According to mBEEF, the (010) surface of Ga6P2As3Sb in Cm (6.0 Å film) has a theoretical min. direct gap of 1.452 eV.

According to rVV10, a two-dimensional structure of CdI2-type SiS$_{2}$ in P$\bar{3}$m1, No. 164 (2-layer slab) has an energy of cleavage of 0.4 J/m2.

At the HISS level, a neutral Zr vacancy (11-fold site) in Zr2Ge in P31m (27-atom cell) shows a density of states within about 0.4 eV of the Fermi energy of 0.530 states/eV per atom.

According to HSE06, the (110) face of Bi$_{2}$AgF$_{8}$ in C2/m, No. 12 (film thickness 10.5 Å) (remark: doubtful: it includes the strain energy of another functional's geometry) has a surface energy per unit area of 0.2 J/m2.

According to PBEsol, the (100) surface of Ca2CrN3 in P-1 (14.1 Å film) has a theoretical bandgap of 0.7 eV.

According to HSE06, Ni$_{4}$K$_{2}$Te$_{3}$Se in Amm2, No. 38 (remark: doubtful: the cell and its end members may not have kept one structure) has a mixing enthalpy with respect to I4/mmm KNi$_{2}$Te$_{2}$ and I4/mmm KNi$_{2}$Se$_{2}$ of -32.00 meV atom⁻¹.

At the RPA@r²SCAN level, TiTa$_{2}$ in P6$_{3}$/mmc, No. 194 (remark: doubtful: the cell and its end members may not have kept one structure) shows a mixing energy relative to Ti and Ta in the P6/mmm structure of 8.826 meV atom⁻¹.

At the r2SCAN level, the point defect Ta$_{\mathrm{Ti}}^{×}$ in NbTa$_{4}$Ti$_{2}$ in P$\bar{1}$, No. 2 (periodic cell with 35 atoms) shows a density of states within about 0.4 eV of the Fermi energy of 1.321 states/eV per atom.

At the r2SCAN level, the (110) surface of RuNi4 in I4/m (4.0 Å film) shows a workfunction of 4.6 eV.

According to r2SCAN, TiHf$_{5}$N$_{5}$ in C2/m, No. 12 has a unit-cell edge length a of 9.977 Å, a b of 4.524 Å, a unit-cell edge length c of 6.309 Å, a density of 12.45 g/cm^3, an average nearest-neighbor distance of 2.194 Å and a lattice angle β of the conventional cell of 108.8 °.

According to PBEsol+DMFT, the (100) face of FeCaPN in P4/nmm, No. 129 (film thickness 3.6 Å) has a maximum long-time d-shell magnetic moment in the paramagnetic phase of 1.540 μ_B, a maximum instantaneous local moment of a d shell of 2.145 μ_B and a mass enhancement m*/m of 4.020.

At the TM level, the point defect Os$_{\mathrm{Fe}}$ (site 1 of 3) in Fe$_{4}$OF$_{7}$ in Imm2, No. 44 (substituted fraction x = 1/12) (remark: doubtful: the moment doesn't fit the electron count, so bands are partly filled on this k-mesh) shows a total spin moment per cell of 3.412 μ_B and a maximum spin magnetic moment on a single atom of 3.735 μ_B.

At the r2SCAN level, the point defect As$_{\mathrm{i}}^{×}$ in GaInAsSb in Pmm2, No. 25 (24-atom cell, chemical potentials of the pure elements) shows a formation energy E$_{f}$ of 2.7 eV.

According to r2SCAN, Re substituting for Si in Co2FeSi in Fm-3m (1 in 8) (remark: doubtful) has a density of states within about 0.4 eV of the Fermi energy of 0.416 states/eV per atom, a spin polarization near E$_{F}$ of -9.38 %, a total spin moment per cell of 50.03 μ_B and a maximum spin magnetic moment on a single atom of 3.158 μ_B.

At the r2SCAN level, the point defect Ti$_{\mathrm{Al}}^{×}$ in AlGaTi in I4$_{1}$/amd, No. 141 (24-atom cell, chemical potentials of the pure elements) shows a formation energy E$_{f}$ of 0.7 eV.

According to HSE06, the point defect V$_{\mathrm{Li}}^{×}$ (site 4 of 4) in Fe$_{3}$NbLi$_{4}$O$_{12}$ in P2, No. 3 (periodic cell with 40 atoms) (remark: not the ground state) has a theoretical largest energy gap near the Fermi level of 0.578 eV, a theoretical energy of the lowest unoccupied state relative to the highest occupied state of 0.578 eV, a total spin moment per cell of 19 μ_B and a maximum spin magnetic moment on a single atom of 2.703 μ_B.

At the PBEsol level, N substituting for C in YScCS in P63mc (1 in 8) shows a density of states within about 0.4 eV of the Fermi energy of 0.145 states/eV per atom.

At the rev-vdW-DF2 level, a sheet of WMoS3Te in Pm (2 layers) shows an ionisation energy of 6.0 eV.

At the HSE06 level, the (11-20) surface of HfTi3Bi2P2 in P3m1 (7.3 Å film) (remark: doubtful: it includes the strain energy of another functional's geometry) shows a surface energy per unit area of 1.5 J/m2.

At the PBEsol level, the (010) face of V$_{2}$Ti$_{3}$C$_{5}$ in C2/m, No. 12 (film thickness 4.2 Å) shows a workfunction of 3.9 eV.

At the HSE06 level, a neutral N-on-As antisite in LaZnAsN in P63mc (32-atom cell, from the pure elements) (remark: doubtful: it includes the strain energy of another functional's geometry) shows a formation energy E$_{f}$ of 1.8 eV.

According to MGGAC, ZrNa$_{2}$TeO$_{6}$ in R$\bar{3}$, No. 148 has a median of the optical transition energies of 10.21 eV.

At the HSE06 level, the point defect S$_{\mathrm{Se}}$ (next to 1 Mo and 2 Ti) in Mo$_{3}$TiSe$_{3}$Te$_{5}$ in P1, No. 1 (substituted fraction x = 1/6) (remark: doubtful: it includes the strain energy of another functional's geometry) shows a ΔE$_{sub}$ of -0.3 eV.

At the PBEsol+SOC level, YCo2P2 in P4/nmm shows a density of states within about 0.2 eV of the Fermi energy of 0.547 states/eV per atom, a maximum spin magnetic moment on a single atom of 0.513 μ_B and a largest magnitude of the atomic orbital moment μ$_{L}$ of 0.025 μ_B.

According to SevenNet-0 (machine-learned potential), the (11$\bar{2}$0) face of Ga$_{3}$N$_{2}$P in P3m1, No. 156 (film thickness 10.2 Å) has a surface energy per unit area of 0.3 J/m2.

According to r²SCAN+D3(BJ), the point defect Al$_{\mathrm{C}}$ (site 3 of 4) in AgC$_{4}$NH$_{3}$I in P$\bar{1}$, No. 2 (substituted fraction x = 1/16) has a theoretical largest energy gap near the Fermi level of 1.140 eV and a theoretical energy of the lowest unoccupied state relative to the highest occupied state of 0.529 eV. In experiments on undoped AgC4NH3I (P-1), the optical gap is 2.92 eV (powder, diffuse reflectance).

At the vdW-DF-C09 level, the point defect Rh$_{\mathrm{Ir}}$ in Zn$_{5}$CuIr$_{2}$ in I4/mmm, No. 139 (substituted fraction x = 1/8) (remark: doubtful: it includes the strain energy of another functional's geometry) shows a ΔE$_{sub}$ of -0.5 eV.

At the AM05 level, a neutral Na vacancy (site 3 of 4) in Na5InS4 in P21/m (40-atom cell, from the pure elements) (remark: doubtful: it includes the strain energy of another functional's geometry) shows a formation energy E$_{f}$ of 2.8 eV.

According to vdW-DF-cx, the point defect Sb$_{\mathrm{Sn}}$ (site 3 of 3) in Sn$_{2}$CuAu in P$\bar{1}$, No. 2 (substituted fraction x = 1/12) has a density of states within about 0.4 eV of the Fermi energy of 0.371 states/eV per atom.

According to rVV10, the point defect V$_{\mathrm{Zr}}^{×}$ in TaZr$_{3}$Te$_{8}$ in R$\bar{3}$m, No. 166 (periodic cell with 24 atoms) has a density of states within about 0.4 eV of the Fermi energy of 0.559 states/eV per atom.

At the LDA level, Sn2PtSe6 in R-3 (remark: doubtful: it relaxed to a cell whose proportions differ from the given one's by over 8%) shows an E$_{f}$ of -0.4 eV per atom.

At the PBEsol level, SnHf$_{4}$C$_{2}$Se in P$\bar{6}$m2, No. 187 (remark: without LO-TO splitting) shows a highest optical phonon frequency at Γ of 596 cm⁻¹.